Computed values

AlSc2N3 (Cmcm)
functional: PBEsol
calculated energy band gap: 0.29 eV

WSSe (R3m)
functional: HSE06@PBE
calculated energy band gap: 1.24 eV
lab value: WSSe (R3m): optical gap = 1.77 eV (film, 1 layer, 295 K, micro-photoluminescence peak)

GaTeCl (Pnnm), sheet, 1 layer
functional: HSE06@PBE
calculated energy band gap: 3.19 eV

IrPt(11-20) surface (R-3m), 6.9 Å thick
functional: PBE
calculated energy band gap: 0.00 eV

fluorite cadmium(II) fluoride(110) surface (Fm-3m), 3.9 Å thick
functional: HSE06@PBE
calculated energy band gap: 5.22 eV
lab value: bulk CdF2 (cubic fluorite, Fm-3m): band gap = 8.0 eV

SnGe2(11-20) surface (P-3m1), 8.6 Å film with H-terminated surfaces
functional: PBE
calculated energy band gap: 0.69 eV

TiGeO4 (Cmmm)
functional: HSE06
calculated energy band gap: 2.82 eV

Cd2SrBaAs4O14 (P1)
functional: r2SCAN
calculated energy band gap: 3.20 eV

BeLiAs(100) surface (P4/nmm), 5.6 Å thick
functional: PBE
calculated energy band gap: 0.49 eV

SrHfSbBi (R3m)
functional: PBEsol
calculated energy band gap: 0.00 eV

carbon (C) (Fmmm), 2D slab, 2L
functional: optB88-vdW
calculated energy band gap: 0.00 eV
lab value: C (graphene): band gap = 0.5 eV (monolayer, film, epitaxial layer periodically bonded to SiC substrate, grown at 1360 C; not free-standing graphene, angle-resolved photoemission)

TaNbMoWAs8 (Cm)
functional: r2SCAN
calculated energy band gap: 0.00 eV

α-tin(II) sulfide
functional: GLLB-SC
calculated energy band gap: 1.62 eV
lab value: band gap = 1.09 eV (orthorhombic, 300 K)

indium(III) antimonide-I(110) surface, 11.5 Å thick
functional: vdW-DF-C09
calculated energy band gap: 0.58 eV
lab value: bulk InSb (ZnS type, F-43m): band gap = 0.17 eV (298 K)

VNbSnS6 (Cm), 2D slab, 2L
functional: PBE+D3(BJ)
calculated energy band gap: 0.00 eV

CsCl-type CsBr (Pm-3m), (110) surface, 15.0 Å film
functional: HSE06@PBE
calculated energy band gap: 5.07 eV
lab value: bulk CsBr (CsCl type, Pm-3m): band gap = 7.3 eV (mostly low-temperature values)

lithium hexafluorohafnate (Li2HfF6) (P-31m), (11-20) face, 5.0 Å thick
functional: HSE06@PBE
calculated energy band gap: 9.20 eV

In4AlP2As3 (C2)
functional: PBE
calculated energy band gap: 0.64 eV

rock-salt lanthanum monotelluride(001) surface, 6.4 Å thick
functional: revPBE+D3(BJ)
calculated energy band gap: 0.00 eV
lab value: bulk LaTe (NaCl type, Fm-3m): band gap = 0 eV (a metal, no gap)

Sc6Se3TeS5, sheet
functional: HSE03
calculated energy band gap: 1.81 eV

magnesium germanium nitride (MgGeN2) (P3m1), (11-20) face, 9.6 Å thick
functional: PBEsol
calculated energy band gap: 0.78 eV
lab value: MgGeN2 (Pna21): band gap = 4.28 eV (film, optical transmittance)

PtLi2Sb(110) surface (F-43m), 9.0 Å thick
functional: PBE
calculated energy band gap: 0.00 eV

SnSi3C2Ge2 (Pm)
functional: RPBE
calculated energy band gap: 0.00 eV

NbTi2C3 (Immm)
functional: PBE
calculated energy band gap: 0.00 eV

alpha-mercury(II) iodide, 2D slab, 3L
functional: HSE06@PBE
calculated energy band gap: 2.31 eV
lab value: bulk HgI2 (tetragonal (red), P42/nmc): band gap = 2.1 eV (single crystal)

N-phase sodium niobium oxide
functional: PBE0@PBE
calculated energy band gap: 5.27 eV
lab value: NaNbO3 (Pbcm): band gap = 3.4 eV (photoconductivity)

AuAg (R-3m)
functional: PBEsol
calculated energy band gap: 0.00 eV

vanadium diboride (VB2) (Cmmm)
functional: r2SCAN
calculated energy band gap: 0.00 eV
lab value: VB2 (P6/mmm): band gap = 0 eV (a metal, no gap)

PtTiSi(110) surface (F-43m), 10.4 Å thick
functional: HSEsol
calculated energy band gap: 0.54 eV

ordered W0.5Mo0.5 (P2/m)
functional: revTPSS
calculated energy band gap: 0.00 eV

PtSSe (C2/m), sheet, 3 layers
functional: LDA
calculated energy band gap: 0.30 eV

Bi5SbSeTe8 (Cm), 2D slab, 2L
functional: r2SCAN+rVV10
calculated energy band gap: 0.61 eV